First-principles data

MnAu (Pm-3m)
functional: hybrid DFT (HSE06)
magnetic moment: 0.0 μB/atom

SrRuTeO6 (P312)
functional: r2SCAN0
largest spin moment on one atom: 1.631 μB

Ta3Ru4Ti (I4/mmm)
functional: r2SCAN+rVV10+SOC
volume: 15 Å³/atom

orthorhombic In2 O3 (Cmc2₁, No. 36), +3% (001) biaxial strain
functional: hybrid DFT (HSE06)
computed smallest direct gap: 2.526 eV
hole mass (harmonic mean over directions): 2.914 m_e
energy relative to the unstrained cell: 12.18 meV/atom
mean in-plane stress, positive in tension: 3.317 GPa
lab value: unstrained In2 O3 (Ia-3): band gap = 2.95 eV (ceramic, diffuse reflectance)

rhombohedral S2 Se2 Ta1 V1 (R3m, No. 160)
functional: optB88-vdW
density of states within about 0.2 eV of the Fermi level: 0.654 states/eV per atom
spin polarisation near the Fermi level: -26.13 %
largest spin moment on one atom: 0.902 μB

Sr4O3 (R-3m), at 4 GPa
functional: PET-OMAD-S (machine-learned potential)
volume: 19 Å³/atom

Sc4Fe2O (I4/mmm)
functional: DFT (r2SCAN)
formation energy: -0.7 eV/atom

cubic Ag7 Nb1 (Fm3̄m, No. 225)
functional: DFT-LDA
remark: doubtful: a missing or small moment may come from starting with too little spin, or none
density of states within about 0.2 eV of the Fermi level: 1.212 states/eV per atom

C20H18F2N2O4 (P-1), at 1 GPa
functional: r2SCAN+D3(BJ)
remark: doubtful: the cell isn't fully relaxed
volume: 8 Å³/atom

monoclinic Cs1 Li1 Rb1 Sb1 (P2₁/m, No. 11)
functional: PET-MAD-S 1.6+D3(BJ) (machine-learned potential)
bulk modulus: 14 GPa

orthorhombic C1 Cr2 P4 Ti2 Zr1 (Imm2, No. 44)
functional: hybrid DFT (HSE06)
magnetic moment: 0.6 μB/atom

tetragonal Al4 As1 In1 Sb4 (I4̄, No. 82)
functional: DFT (PBEsol)
lowest optical phonon at the zone centre (negative if imaginary): 65.06 cm⁻¹

hexagonal Se6 Te2 V1 W3 (P6̄m2, No. 187)
functional: rev-vdW-DF2
remark: doubtful: the average over energy may be far from the value at the Fermi level itself, and can even change the other way
density of states within about 0.4 eV of the Fermi level: 0.218 states/eV per atom

cubic Ca1 F6 Mn1 (Fm3̄m, No. 225)
functional: DD-r2SCANH
computed band gap: 8.5 eV

cubic Cd1 Ni3 O4 (Pm3̄n, No. 223)
functional: DFT (r2SCAN)
density: 7.356 g/cm³
mean distance to the nearest neighbour: 1.970 Å
lattice constant a: 5.419 Å
mean distance from the Cd site to its 8 nearest neighbours: 2.346 Å

cubic Te1 Ti7 (Fm3̄m, No. 225), lattice fixed to that of Zr₇Te
functional: DFT (PBEsol)
density of states within about 0.2 eV of the Fermi level: 1.867 states/eV per atom
spin polarisation near the Fermi level: -0.14 %
largest spin moment on one atom: 0.202 μB

C4H5BrN2O (P-1), at 1 GPa
functional: PET-OMat-S+D3(BJ) (machine-learned potential)
volume: 10 Å³/atom
lab value: C4H5BrN2O (P-1) at ambient pressure: volume = 11.53 Å³/atom (293 K, diffraction)

hexagonal Ga1 P2 Zr6 (P6̄2m, No. 189), -1.5% (0001) biaxial strain
functional: r2SCAN+D3(BJ)-ATM+SOC
density of states within about 0.2 eV of the Fermi level: 0.344 states/eV per atom
energy relative to the unstrained cell: 7.292 meV/atom
mean in-plane stress, positive in tension: -4.067 GPa

Pd2PtNi9 (P4/mmm)
functional: r2SCAN+rVV10
magnetic moment: 0.7 μB/atom

monoclinic ordered TiTe₁.₂₅S₀.₇₅ (Cm, No. 8)
functional: DFT-LDA
remark: doubtful: it includes the strain energy of another functional's geometry
formation energy: -1.0 eV/atom

tetragonal ordered Hf₀.₅Zr₀.₅O₂ (I4₁/a, No. 88), -0.5% (001) biaxial strain
functional: DFT-LDA
computed band gap: 4.2 eV

Ru4Cu (I4/m), +5.4% shear strain between [100] and [001]
functional: PBEsol+DMFT
largest lasting moment of a d shell in the paramagnet: 0.200 μB
largest instantaneous moment of a d shell: 1.602 μB
mass enhancement of the quasiparticles: 1.265

C10F8 (P21/c), at 1 GPa
functional: r2SCAN+D3(BJ)
computed smallest direct gap: 3.230 eV

triclinic O1 Ru1 Zr6 (P1̄, No. 2)
functional: hybrid DFT (HSE06)
volume: 19 Å³/atom

Au3Ni4In2 (C2/m)
functional: DFT (r2SCAN)
shortest distance from In to its first shell of neighbours: 2.637 Å
longest distance from In to its first shell of neighbours: 2.909 Å

cubic B1 Ta1 (Fm3̄m, No. 225), lattice fixed to that of TaC
functional: PET-OMAD-S (machine-learned potential)
shear modulus (Hill average): 209.1 GPa
Young's modulus (Hill average): 518.4 GPa
elastic constant C11: 760.7 GPa
elastic constant C12: 117.3 GPa
elastic constant C44: 155.7 GPa
Poisson's ratio (Hill average): 0.240

monoclinic Au7 V5 (C2/m, No. 12)
functional: PBEsol+DMFT
largest lasting moment of a d shell in the paramagnet: 2.458 μB
largest instantaneous moment of a d shell: 2.925 μB

orthorhombic As1 Ga1 In1 P1 (Pmm2, No. 25)
functional: B1WC
computed smallest direct gap: 1.105 eV

orthorhombic Fe1 Ir3 Ta2 (Cmmm, No. 65)
functional: DFT (PBEsol)
formation energy: -0.6 eV/atom

MnP-type IrSi (Pnma), +1.5% biaxial strain in the (001) plane, other dimensions held
functional: WC
density of states within about 0.2 eV of the Fermi level: 0.485 states/eV per atom

orthorhombic As6 Ba3 Ir3 Ni1 Ru2 (F222, No. 22)
functional: rev-vdW-DF2
density of states within about 0.4 eV of the Fermi level: 0.579 states/eV per atom

trigonal B2 C8 Hg1 N8 (P3̄m1, No. 164), lattice fixed to that of ZnB₂C₈N₈
functional: rev-vdW-DF2
mean distance to the nearest neighbour: 1.265 Å
mean distance from the Hg site to its 6 nearest neighbours: 2.347 Å